Simulation summary

Ca2ScNbO6 (space group R3) / r²SCAN / net spin moment 0.00 μB per atom
Ca4Pb6Si6O21Cl2 (space group P63/m) / r2SCAN+rVV10 / K_0 59 GPa
LiAgGe2Cl6 (space group Pa-3, #205) / r²SCAN / formation energy from the elements -1.08 eV atom⁻¹
Ge4Te5 (space group P-3m1, #164) / r2SCAN+D4 / mass per unit volume 6.26 g cm⁻³ / E_hull (compound itself excluded from the hull) 33 meV/atom / total DOS at the Fermi energy 0.58 per eV per atom
Mg2Pd3O8 (space group C2/m, #12) / r2SCAN+rVV10 / net spin moment 0.00 μB per atom
CdSb2I2 (space group R-3m, #166), temperature: 900, bands: hse06, carriers: electrons, doping: 19 / strained cells' levels (r2SCAN, without spin-orbit coupling) / conduction-band deformation potential 1.4 eV
Ga2Si2O7 (space group P21/c, #14) / HSE06 / net spin moment 0.00 μB per atom
Fe3Ir (space group Fm-3m, #225) / r²SCAN / volume 12.7 Å³ per atom
Ca3W2O3N4 (space group Cmc21, #36) / rev-vdW-DF2 / net spin moment 0.00 μB per atom
Sr2MgC6O6N6 (space group R-3, #148) / HSE06 / calculated bandgap energy 5.80 eV
NaTaO3 (space group R-3c, #167) / r2SCANh / calculated bandgap energy 4.06 eV; vs measured: NaTaO3 (perovskite): band gap = 4.0 eV (approximate value)
LiVO3 (space group C2/c, #15) / HSE06 / calculated smallest direct gap 4.63 eV; vs measured: band gap = 3.1 eV (powder, 295 K, diffuse reflectance)
BaEuF4 (space group I41/amd, #141) / r²SCAN / α_V/3 at room temperature (r2SCAN, full QHA) 19.8 ppm/°C / degree of cancellation of the positive thermal expansivity contribution by negative-γ phonon modes at room temperature (r2SCAN meta-GGA) 0.00 % / absolute deviation of the average CLTE at room temperature from 17 × 10⁻⁶/K, calculated with r²SCAN 0.9 ppm/°C
InAsTe (space group Pnma, #62) / rev-vdW-DF2 / formation energy from the elements -0.14 eV atom⁻¹
RaSiO3 (space group C2/c, #15) / r²SCAN / net spin moment 0.00 μB per atom
V2Mo6MnFe (10-11) surface (space group R3m, #160) / r²SCAN / surface formation energy 2.88 J/m2
Li12Mg4Pd5Ge5Te3 (space group R3m, #160) / r2SCAN+rVV10 / net spin moment 0.00 μB per atom
CaGdCoNi3 (10-14) surface (space group R3m, #160) / r²SCAN / surface formation energy 1.40 J/m2
SiSeS (space group I41/a, #88), temperature: 300 / r²SCAN / κ_ph ∥ c (300 K, BTE, r2SCAN) 0.42 W m-1 K-1
Li2Mn2GeAs (space group P4mm, #99), j: 0.82, double counting: fixed, bands: r2scan, kelvin: 600, wavelength: 5000 / r2SCAN+DMFT at 600 K with J = 0.82 eV, no U on the anions and a fixed double counting / paramagnetic gap from the DMFT optics calculation 0.0 eV / reflectivity at 5000 nm (DMFT) 71 % / α(5000 nm) from DMFT 15.8 per μm / ratio of DMFT to DFT optical spectral weight up to 0.5 eV 67 % / DMFT solar absorptance of a flat metal surface 53 % / visible light transmittance of a 10 nm metal film (DMFT) 35 %
AcVO3 (space group I4/mcm, #140) / r²SCAN / site magnetic moment (max.) 1.43 μB / saturation magnetisation μ_0M_s 0.00 T / ferromagnetic stabilization energy relative to the lowest competing magnetic order -63 meV per magnetic atom
Sr3SnSe2S2 (space group Cm, #8), start: r²SCAN, carriers: holes / G0W0@r2SCAN / single-shot GW effective mass of holes in the lightest direction 0.15 mₑ / hole mass m_h at the G_0W_0 level (max. over directions) 0.42 mₑ / assured hole DOS mass m_dh from single-shot GW 0.20 mₑ / hole complexity factor (G0W0) 1.0 / assured G₀W₀ valence-band complexity factor 1.0
DyGaO3 (11-20) surface (space group R3m, #160) / r²SCAN / surface formation energy 1.03 J/m2
marcasite-type RuTe2, temperature: 300 / derived from AMSET without the carriers' screening of phonons (r2SCAN's bands fitted to HSE06's, with spin-orbit coupling), and from the phonons' Boltzmann equation (r2SCAN) / ZT_max (n-type, T = 600 K, κ_ph scaled from 300 K) 0.25
Ba9O8 (space group I4/mmm, #139), spin-orbit: if heavy / isotropic Eliashberg theory in r2SCAN / isotropic Eliashberg T_c 0.0 K
PbCeTeO6 (space group P212121), temperature: 300 / r²SCAN / κ_ph ∥ c (300 K, BTE, r2SCAN) 1.67 W m-1 K-1
Sc3Mg2AlB12 (space group P6/mmm, #191) / r²SCAN / shear modulus G 140 GPa / modulus of elasticity in tension 334 GPa
PrNi2Pd2Al (space group Cmmm, #65) / r²SCAN / mass per unit volume 8.51 g cm⁻³ / E_hull (compound itself excluded from the hull) 36 meV/atom / total DOS at the Fermi energy 0.33 per eV per atom
Er11Ga2Si10 (space group Immm, #71) / r2SCAN+rVV10 / K_0 100 GPa
V2Mo3O14 (space group P1, #1) / r2SCAN+U / ion-clamped dielectric constant 5.42 / lowest optical phonon frequency 30 cm^-1 / highest optical phonon frequency for q → 0 including the nonanalytic term 1066 cm^-1 / maximum principal-axis Born charge Z* for Mo 10.43 e / highest principal index of refraction 2.57
Mo2CuGa2Al3 (space group P-4m2, #115) / revTPSS / net spin moment 0.00 μB per atom
AlB2-type TiB2 (space group P6/mmm, #191) / PBEsol / ρ_el-ph (T = 300 K, lowest-resistivity direction) 5.92 micro-ohm cm / electrical resistivity anisotropy ratio (max/min) 1.26 / electron-phonon resistivity at 77 K in the Ziman approximation 0.18 micro-ohm cm / relative temperature coefficient of the electron-phonon resistivity, d(ln ρ)/dT, at room temperature 0.558 % per K / Drude scattering time τ at room temperature 58.3 fs / unscreened plasma energy ħω_p calculated with the PBEsol functional 3.63 eV